First-principles data

Experiment gives BeTe (F-43m) a highest zone-centre phonon of 461 cm⁻¹ (film, Raman scattering).
Q: What does PET-MAD-S 1.6 (machine-learned potential) give for zinc-blende BeTe (remark: without LO-TO splitting)?
A: The highest phonon wavenumber at q = 0 (without LO–TO splitting) is 438 cm-1.

Q: What does SevenNet-0 (machine-learned potential) give for Sb2FeAlO6 in C2/m (remark: without LO-TO splitting)?
A: The highest phonon wavenumber at q = 0 (without LO–TO splitting) is 748 cm-1.